First-principles data

| crystal | symmetry | system | theory | remark | result | experiment |
|---|---|---|---|---|---|---|
| P2Te2O9 | Cc | - | r2SCAN | - | highest mode slope 3.2 cm-1/GPa; highest mode Gruneisen parameter 0.16; least Gruneisen parameter of modes from 50 cm-1 0.1; bulk modulus 57 GPa | - |
| Cu3(AsO4)2 | P-1 | - | r2SCAN | - | highest mode slope 1.3 cm-1/GPa; highest mode Gruneisen parameter 0.08; least Gruneisen parameter of modes from 50 cm-1 -0.6; bulk modulus 50 GPa | - |
| rubidium samarium oxide (RbSmO2) | R-3m | - | r2SCAN | - | rms displacement at 298 K (Rb, c) 0.103 Å; rms displacement at 298 K (Rb, perpendicular to c) 0.116 Å; rms displacement at 298 K (Sm, c) 0.082 Å; rms displacement at 298 K (Sm, perpendicular to c) 0.064 Å; rms displacement at 298 K (O, c) 0.089 Å; rms displacement at 298 K (O, perpendicular to c) 0.083 Å | - |
| YNbO4 (yttrium niobate) | P2/c | positive charge carriers (holes) | r2SCAN + SOC | - | highest power factor over relaxation time (300 K) 6.2 ×10¹⁰ W/(m K² s); highest power factor over relaxation time (600 K) 23 ×10¹⁰ W/(m K² s); highest power factor over relaxation time (900 K) 37 ×10¹⁰ W/(m K² s) | - |
| BaGd2PdO5 | P4/mbm | - | r2SCAN | - | volume 14.3 Å³/atom | volume = 14.25 Å³/atom (diffraction) |
| zeta-V2O5 | C2/m | electrons | HSE06 + SOC | - | highest power factor over relaxation time (300 K) 8.3 ×10¹⁰ W/(m K² s); highest power factor over relaxation time (600 K) 13 ×10¹⁰ W/(m K² s); highest power factor over relaxation time (900 K) 17 ×10¹⁰ W/(m K² s) | - |
| In7GaP8 | F-43m | - | r2SCAN+rVV10 | - | rms displacement along one axis at 0 K (In) 0.041 Å; rms displacement along one axis at 0 K (Ga) 0.044 Å; rms displacement along one axis at 0 K (P) 0.049 Å | - |
| Ba2SnTe2S2 | P2_1/m | - | HSE06 + SOC | - | undoped Seebeck coefficient (best conducting, 600 K) -911 μV/K; undoped Seebeck coefficient (best conducting, 900 K) -700 μV/K; undoped Seebeck coefficient (second, 600 K) 756 μV/K; undoped Seebeck coefficient (second, 900 K) 536 μV/K; undoped Seebeck coefficient (third, 600 K) -114 μV/K; undoped Seebeck coefficient (third, 900 K) -130 μV/K | - |
| Si7C | P-43m | - | r2SCAN | - | rms displacement along one axis at 298 K (Si) 0.073 Å; rms displacement along one axis at 298 K (C) 0.073 Å | - |
| alpha-beryllium oxide | - | at 600 K | r2SCAN | - | cubic forces at classical thermal displacements percent of harmonic 17; four phonon percent of heat carrying phonons scattering 15; tunnelling percent of conductivity 0.00 | - |
| MgGe(SO4)3 | R3c | - | r2SCAN | - | electron Frohlich coupling 2.40; electron polaron binding 175 meV; electron polaron mass 0.74 m_e; hole Frohlich coupling 9.97; mean longitudinal polar phonon 70 meV | - |
| zinc iridium sulfide (ZnIr2S4) | Fd-3m | positive charge carriers (holes) | r2SCAN + SOC | The undoped crystal's own electrons and holes change the coefficient by 10 μV/K or more up to 10¹⁸ per cm³ at 900 K, and the second set's often at heavier doping and lower temperature too. Those values hang on the gap, and on giving electrons and holes the same relaxation time. r2SCAN usually makes a gap too narrow. HSE06 gives these bands a gap of 2.13 eV | Seebeck coefficient at 600 K (doping 1e+18 per cm³) 793 μV/K; Seebeck coefficient at 600 K (doping 1e+19 per cm³) 595 μV/K; Seebeck coefficient at 600 K (doping 1e+20 per cm³) 396 μV/K; Seebeck coefficient at 600 K (doping 1e+21 per cm³) 196 μV/K | - |
| Na2SiO2(OH)2·4H2O | P-1 | CB electrons | r2SCAN + SOC | - | Seebeck coefficient at 600 K (doping 1e+18 per cm³) -499 μV/K; Seebeck coefficient at 600 K (doping 1e+19 per cm³) -303 μV/K; Seebeck coefficient at 600 K (doping 1e+20 per cm³) -127 μV/K | - |
| BaAg2MgV2O8 | P-3 | - | r2SCAN | without LO-TO splitting | highest zone-center phonon frequency 878 cm-1 | - |
| rutile germanium dioxide | P4_2/mnm | - | r2SCAN | - | electronic permittivity 4.01; ionic permittivity 8.85; refractive index 2.00; birefringence 0.081; reflectance below the gap 0.111; electronic polarisability 3.34 Å³ per formula unit | electronic permittivity = 4.1 (in the basal plane), refractive index = 2.05 (tetragonal, rutile); GeO2 (hexagonal, P3121): size of the birefringence = 0.04 |
| HfPtGe | Pnma | - | HSE06 + SOC | - | undoped Seebeck coefficient (a, 300 K) 17 μV/K; undoped Seebeck coefficient (a, 600 K) 40 μV/K; undoped Seebeck coefficient (a, 900 K) 43 μV/K; undoped Seebeck coefficient (b, 300 K) -29 μV/K; undoped Seebeck coefficient (b, 600 K) -42 μV/K; undoped Seebeck coefficient (b, 900 K) -46 μV/K | - |